DFT results

DFT (LDA) run on Ag3NbS4 (P-43m) finished: mean atomic volume = 24.8 Å3/atom
SCAN run on HfZrSO (P3m1) finished: mean atomic volume = 14.5 Å3/atom
WC run on Au2O3Cl (R-3m) finished: mean atomic volume = 16.1 Å3/atom
DFT-PBE run on HfO8Ti2V (Pmmm, No. 47) finished: mean atomic volume = 11.1 Å3/atom
GFN1-xTB (tight binding) run on Ge3Si (P-4m2) finished: mean atomic volume = 23.7 Å3/atom
MEAM (force field) run on Cu5Co3 (P-6m2) finished: mean atomic volume = 12.9 Å3/atom
SevenNet-0 (machine-learned potential) run on CuO3Sr2 (Immm, No. 71), -0.75% uniaxial strain along [010] finished: mean atomic volume = 14.9 Å3/atom; vs measured: unstrained CuO3Sr2 (Immm): volume 14.54 Å³/atom (diffraction)
MACE-MPA-0 (machine-learned potential) run on ilmenite-type MnO3Sn finished: mean atomic volume = 12.6 Å3/atom; vs measured: volume 12.02 Å³/atom (diffraction)
MACE-MPA-0 (machine-learned potential) run on AlGa2InO6 (R3, No. 146) finished: mean atomic volume = 10.4 Å3/atom
DFT-PBEsol run on Al2Cd3Pt3 (Pmm2, No. 25) finished: mean atomic volume = 16.4 Å3/atom
DFT-r2SCAN run on C4Hf6N3Nb (R3m, No. 160), -1% biaxial strain in the (11-20) plane finished: mean atomic volume = 11.8 Å3/atom
DFT-PBEsol run on MoW (Cmmm, No. 65), +1% biaxial strain in the (100) plane finished: mean atomic volume = 15.7 Å3/atom
DFT-PBE run on double perovskite La2MgO6Ti, -3% biaxial strain in the (001) plane finished: mean atomic volume = 12.1 Å3/atom; vs measured: unstrained La2MgO6Ti (P21/c): volume 12.10 Å³/atom (diffraction)
PET-OMat-S (machine-learned potential) run on bcc Fe (Im-3m), +1.5% biaxial strain in the (111) plane finished: mean atomic volume = 11.7 Å3/atom; vs measured: unstrained Fe (Im-3m): volume 11.78 Å³/atom (298 K, diffraction)
DFT-PBEsol run on CuAgI2 (P-4m2) finished: mean atomic volume = 29.7 Å3/atom
PBE+D3(BJ) run on PtS5SeSn2 (Cm, No. 8), +2% biaxial strain in the (100) plane finished: mean atomic volume = 22.2 Å3/atom
optB88-vdW run on AlInO3 (R32, No. 155), +2.25% uniaxial strain along [0001] finished: mean atomic volume = 11.1 Å3/atom
GFN1-xTB (tight binding) run on CGe2Si (P-4m2, No. 115), -1% biaxial strain in the (100) plane finished: mean atomic volume = 17.8 Å3/atom
DFT-PBE run on Ta3Te5Se (Cm) finished: mean atomic volume = 25.5 Å3/atom
EAM (force field) run on CoCu (P63/mmc, No. 194) finished: mean atomic volume = 11.4 Å3/atom
PET-MAD-S 1.6 (machine-learned potential) run on CHfN4Ti4 (Imm2, No. 44) finished: mean atomic volume = 10.2 Å3/atom
SevenNet-l3i5 (machine-learned potential) run on Br5ClRb6 (C2/m, No. 12) finished: mean atomic volume = 36.3 Å3/atom
DFT-PBEsol run on BiO6Pb2Ta (Amm2, No. 38), -2.25% biaxial strain in the (001) plane finished: mean atomic volume = 16.6 Å3/atom
LDA+U run on CoLiO2 (P4/mmm, No. 123) (remark: doubtful) finished: mean atomic volume = 8.0 Å3/atom; vs measured: CoLiO2 (R-3m): volume 8.04 Å³/atom (298 K, diffraction)